First-principles data

inverse spinel MgIn2O4 (Imma) / r2SCAN+rVV10 / maximum acousto-optic figure of merit M2 for longitudinal waves 2.30 10⁻¹⁵ s³/kg / maximum n⁷p²/(ρv) for Brillouin scattering 62.2 10⁻⁹ m² s/kg / pressure coefficient of the mean refractive index -3.42 10⁻³ per GPa / stress-optical constant C_max 5.25 per TPa
orthorhombic Fe2CoSn3 (Cmmm) / r²SCAN / mean atomic volume 18 A^3/atom
triclinic La2B4O9 (P-1) / r2SCAN, from the elastic constants / polycrystalline longitudinal sound velocity 6.97 km s⁻¹ / polycrystalline transverse sound velocity 3.89 km s⁻¹ / Debye temperature θD calculated from elastic constants 586 K
tetragonal LaRh2Si2 (I4/mmm) / r²SCAN / net spin moment 0.0 μB per atom
cubic MoIn4 (Im-3m) / r2SCAN+rVV10 / current spin polarisation (positive for majority spin) 0.00 % / root-mean-square Fermi speed ⟨v_F²⟩^(1/2) 4.47 10⁵ m/s / lowest plasma frequency ωp along any direction 1.21 eV / resistivity scaling figure of merit ρ0 × λ 161.9 10⁻¹⁶ Ω m² / ρλ along the best axis 161.9 10⁻¹⁶ Ω m² / resistivity–mean free path product along the least favorable axis 161.9 10⁻¹⁶ Ω m²
orthorhombic Dy2BC (Cmcm), spin-orbit: if heavy / r²SCAN / logarithmically averaged phonon energy ħω_log 19.1 meV / clean-limit London penetration depth (r2SCAN, with any spin-orbit correction) 86 nm / clean-limit coherence length (r2SCAN, with any SOC correction) 14 nm / r2SCAN pairing gap variation over the Fermi surface, with spin-orbit correction if any 61 % / r2SCAN λ⟨ω²⟩ with spin-orbit correction where applied 1165 meV²
FeB-type YPt / r2SCAN+rVV10 / enthalpy of formation -1.3 eV/atom [experiment: formation enthalpy = -208 kJ/mol (powder, direct synthesis calorimetry at 1473 K)]
ternary skutterudite Ge3Ir2S3 / r²SCAN / enthalpy of formation -0.6 eV/atom